Simulation summary

BEEF-vdW gives Sr₃V₂O₆ (I4/mmm, tetragonal) (remark: doubtful: it includes the strain energy of another functional's geometry) a formation energy of -2.66 eV per atom.
TASK predicts that PdPbBr6 (R-3m) (remark: doubtful) has a harmonic mean of the directional hole effective masses of 0.826 m0.
PBEsol gives Hf₂RhCu₃ (P4mm, tetragonal) a calculated band gap of 0.00 eV.
As measured, unstrained BAs (zinc blende, F-43m) has a smallest direct gap of 4.12 eV (300 K, spectroscopic ellipsometry). GW (G₀W₀@PBEsol) gives cubic BAs (F-43m) (-1% uniaxial strain along [001]) a calculated smallest valence-to-conduction band gap at the same k-point of 3.992 eV.
WC predicts that NbRuIrCo (Pmmm, orthorhombic) (+1.6% biaxial strain in the (001) plane) has a density of states N(E) averaged over approximately E_F ± 0.2 eV of 0.855 states/eV per atom and a ⟨v_F⟩ of 4.043 10⁵ m/s.
LDA gives RbKPtH₂ (R3m, rhombohedral) a calculated band gap of 2.27 eV.
PET-OMAD-S+D3(BJ) (machine-learned potential) predicts that Cu2GaAlSeS3 (P1) has a B_0 of 88 GPa.
PBEsol+SOC predicts that Ca₂CrO₄ (I4/mmm, tetragonal) has a calculated band gap of 0.00 eV.
Experiment gives H2 (solid, P63/mmc) a band gap of 15.0 eV (solid molecular hydrogen). rVV10 gives H (hydrogen) (P6₃/mmc, hexagonal) a calculated smallest valence-to-conduction band gap at the same k-point of 8.321 eV.
r2SCAN predicts that Cu2CaGeTe4 (I-42m) (-1.6% biaxial strain in the (100) plane) (remark: without LO-TO splitting) has a maximum zone-center phonon frequency (no LO-TO splitting) of 227 1/cm.
r2SCAN gives TaMo₅ (Cmmm, orthorhombic) a calculated band gap of 0.00 eV.
r2SCAN gives SrPd₂SiP (I4mm, tetragonal) (remark: without LO-TO splitting) a maximum zone-center phonon frequency (no LO-TO splitting) of 351 1/cm.
As measured, HgTe (zinc blende, F-43m) has a highest zone-centre phonon of 116 cm⁻¹ (film, 1.5 K, resonant Raman scattering). PBEsol gives HgTe (P3221) (-2% biaxial strain in the (11-20) plane) (remark: without LO-TO splitting) a maximum zone-center phonon frequency (no LO-TO splitting) of 168 1/cm.
r2SCAN gives Y₃Al₂InN₆ (C2/m, monoclinic) (on the lattice of Y3Sc2InN6) a calculated smallest valence-to-conduction band gap at the same k-point of 1.746 eV.
mBEEF gives ZrPdIn5 (P4/mmm) a density of states N(E) averaged over approximately E_F ± 0.2 eV of 0.409 states/eV per atom.
MACE-MPA-0 (machine-learned potential) predicts that Au₆InSn (P6̄m2, hexagonal) has a formation energy of -0.09 eV per atom.
MACE-MPA-0 (machine-learned potential) gives Pt₈Co₂ZnHg (I4/mmm, tetragonal) a B_0 of 214 GPa.
PBEsol predicts that Eu₂PdCuP₂ (P6̄m2, hexagonal) (on the lattice of Ca2PdCuP2) has an average nearest-neighbor distance of 2.565 Å and an average distance from the Eu site to its 12 nearest neighbors of 3.072 Å.
HSE06 predicts that BaSrCrTaO₆ (F4̄3m, cubic) (at 8 GPa) (remark: not the ground state; without LO-TO splitting) has a maximum zone-center phonon frequency (no LO-TO splitting) of 895 1/cm.
LDA predicts that SnGeO₄ (I4̄m2, tetragonal) (+1% biaxial strain in the (001) plane) has a calculated smallest valence-to-conduction band gap at the same k-point of 1.628 eV.
PET-OMat-S (machine-learned potential) gives Sr₂HfO₄ (Pbam, orthorhombic) (remark: without LO-TO splitting) a maximum zone-center phonon frequency (no LO-TO splitting) of 615 1/cm.
DSH gives AgZn₂AlS₄ (I4̄2m, tetragonal) a calculated smallest valence-to-conduction band gap at the same k-point of 3.729 eV.
r2SCAN predicts that BaCa₂I₅Br (Cm, monoclinic) has an average distance between Br and its 3 nearest neighbours of 3.020 Å and an average distance between I and its 3 nearest neighbours of 3.249 Å.
HSE06 gives ScAgCuAl (F4̄3m, cubic) a lowest optical-branch frequency at the BZ center (negative for an imaginary mode) of 104.5 1/cm.